Within DFT (PBEsol), RbMg2AsSe (I-4m2) (-1.5% biaxial strain in the (001) plane) is found to have an elastic strain energy of 3.295 meV atom⁻¹ and a ⟨σ_∥⟩ (tension positive) of -1.117 GPa. Within CHGNet 0.3.0+D3(BJ) (machine-learned potential), demicheleite-(Cl) (BiSCl) (-1.5% uniaxial strain along [010]) (remark: doubtful: it relaxed to a cell whose proportions differ from the given one's by over 8%) is found to have an elastic strain energy of 0.327 meV atom⁻¹ and a σ_uniaxial (tensile > 0) of -0.299 GPa. hexagonal WMo2ReS8 (P-6m2, no. 187) (+2.4% biaxial strain in the (0001) plane) was studied in PBE+D3(BJ), where its strain perpendicular to the (0001) plane equals -0.956 %. Within GLLB-SC, orthorhombic CsCu2Br3 (Cmcm, no. 63) is found to have a hole effective mass (harmonic mean over directions) of 1.569 m₀. trigonal Mg2CdZn3O6 (P3m1, no. 156) (-2.4% biaxial strain in the (11-20) plane) was studied in PET-OMat-S (machine-learned potential), where its mean atomic volume equals 10.3 A^3/atom. rhombohedral Pb3Sn3WO12 (R3, no. 146) was studied in CHGNet 0.3.0 (machine-learned potential) (remark: without LO-TO splitting), where its maximum zone-center phonon frequency (no LO-TO splitting) equals 714 cm⁻¹. Within DFT (PBEsol), a 2D sheet of MoO2 is found to have an E_vac − E_CBM of 5.64 eV. cubic AgS (F-43m, no. 216) was studied in PET-OMat-S (machine-learned potential) (remark: without LO-TO splitting), where its maximum zone-center phonon frequency (no LO-TO splitting) equals 203 cm⁻¹. Within DFT (PBEsol), monoclinic Zn6WTeN8 (Pm, no. 6) (+1.2% uniaxial strain along [001]) is found to have a length of lattice vector a of 5.327 Å, a length of lattice vector b of 6.498 Å, a c-axis length of 5.717 Å, a density of 6.844 g/cc, an average nearest-neighbor distance ⟨d_NN⟩ of 1.959 Å and a shortest N–X distance (X in the first shell) of 1.870 Å. Within vdW-DF-cx, SnCuO2 (P4mm) (remark: doubtful: it relaxed to a cell whose proportions differ from the given one's by over 8%) is found to have a min. optical phonon freq. at Γ (imag. as negative) of 149.6 cm⁻¹. Cs2RbTaS8 (I-42m) was studied in DFT (LDA), where its formation energy equals -0.97 eV per atom. Experimentally, unstrained GdCu5 (P6/mmm) has a = 5.01, c = 4.12 Å (diffraction). CaCu5-type GdCu5 (+1% biaxial strain in the (0001) plane) was studied in DFT (PBEsol), where its length of lattice vector a equals 5.037 Å, its c-axis length equals 3.987 Å, its density equals 9.004 g/cc, its average nearest-neighbor distance ⟨d_NN⟩ equals 2.541 Å, its shortest Gd–X distance (X in the first shell) equals 2.908 Å and its maximum first-shell Gd–neighbour separation r_max equals 3.212 Å. Experiment gives unstrained ZnTe (F-43m) a volume of 28.22 Å³/atom (diffraction). Within DFT (PBEsol), cubic ZnTe (F-43m, no. 216) (+0.75% biaxial strain in the (001) plane) is found to have a mean atomic volume of 28.1 A^3/atom. tetragonal Y2ScInN4 (I-4m2, no. 119) (+4.5% biaxial strain in the (001) plane, other dimensions held) was studied in MACE-MPA-0 (machine-learned potential), where its elastic strain energy equals 54.30 meV atom⁻¹ and its ⟨σ_∥⟩ (tension positive) equals 12.51 GPa. monoclinic Co6Pd (C2/m, no. 12) (+2.4% biaxial strain in the (001) plane, other dimensions held) was studied in DFT (PBEsol), where its average nearest-neighbor distance ⟨d_NN⟩ equals 2.431 Å, its shortest Pd–X distance (X in the first shell) equals 2.561 Å and its maximum first-shell Pd–neighbour separation r_max equals 2.588 Å. When HfSi (Pnma) is measured, the volume is 16.97 Å³/atom (diffraction). Within DFT (PBEsol), FeB-type HfSi is found to have a mean atomic volume of 16.7 A^3/atom. tetragonal Cd5Se2Te3 (I-4m2, no. 119) was studied in DFT (LDA), where its m_e* equals 0.04 m₀. Within MACE-MPA-0 (machine-learned potential), cubic Ir2Hg2O7 (Fd-3m, no. 227) is found to have a longitudinal acoustic velocity (polycrystalline average) of 4.823 km s⁻¹, an isotropic aggregate V_S of 2.491 km s⁻¹ and a Debye temperature Θ_D from the average sound velocity of 356.0 K. Within DFT (PBEsol), tetragonal SnGe (I-4m2, no. 119) is found to have a length of lattice vector a of 5.450 Å, a c-axis length of 3.042 Å, a density of 7.034 g/cc and an average nearest-neighbor distance ⟨d_NN⟩ of 2.829 Å. Within DFT (PBE), tetragonal Ge3C (P-4m2, no. 115) (-2.4% biaxial strain in the (110) plane) is found to have a N(E) within ~0.2 eV of E_F of 0.055 states/eV per atom. Within PET-OMAD-S (machine-learned potential), rhombohedral BaSrAsI (R3m, no. 160) is found to have a formation energy of -1.51 eV per atom. When PbTiO3 (P4mm) is measured, the highest zone-centre phonon is 794 cm⁻¹ (tetragonal, single crystal, A1(LO3) mode, Raman). Within DFT (LDA), tetragonal PbTiO3 (P4mm, no. 99) (remark: without LO-TO splitting) is found to have a maximum zone-center phonon frequency (no LO-TO splitting) of 615 cm⁻¹. rhombohedral In2GaAl2N5 (R3m, no. 160) was studied in PET-OMat-S (machine-learned potential), where its min. optical phonon freq. at Γ (imag. as negative) equals 64.97 cm⁻¹. Within hybrid DFT (HSE06), orthorhombic ZnSnCSe (I2_12_12_1, no. 24) is found to have a computed band gap of 0.58 eV.